First-principles data

When InVTiC (space group P6₃mc, no. 186) is calculated with HSE03, the calculated band gap is 0.0 eV.
When PtNbTaS₆ (space group Cm, no. 8) is calculated with DFT-LDA, the calculated band gap is 0.0 eV.
We ran hybrid DFT (HSE06) on In4GeBi2Te (space group I-42m) and found that its calculated band gap is 0.0 eV.
We ran mBEEF on CI₃F (space group Pnma, no. 62) (at 6 GPa) and found that its calculated band gap is 2.0 eV.
When Au₂BaSiS₃Se (space group P1, no. 1) (on the lattice of BaAg2SiS3Se) is calculated with DFT-LDA, the calculated band gap is 0.2 eV.
We ran GW (G0W0@HSE06) on SnAl₂ZnN₄ (space group Cm, no. 8) and found that its calculated band gap is 3.1 eV.
When ordered Ga₀.₁₂₅Al₀.₈₇₅P₀.₂₅As₀.₇₅ (space group Pm, no. 6) (-2% biaxial strain in the (100) plane) is calculated with DFT (r2SCAN), the calculated band gap is 1.6 eV.
In experiments on unstrained Ti3O5 (C2/m), the band gap is 0.14 eV. When γ-Ti3O5 (space group C2/c) (-3.6% uniaxial strain along [100], other dimensions held) is calculated with GFN1-xTB (tight binding), the calculated band gap is 0.0 eV.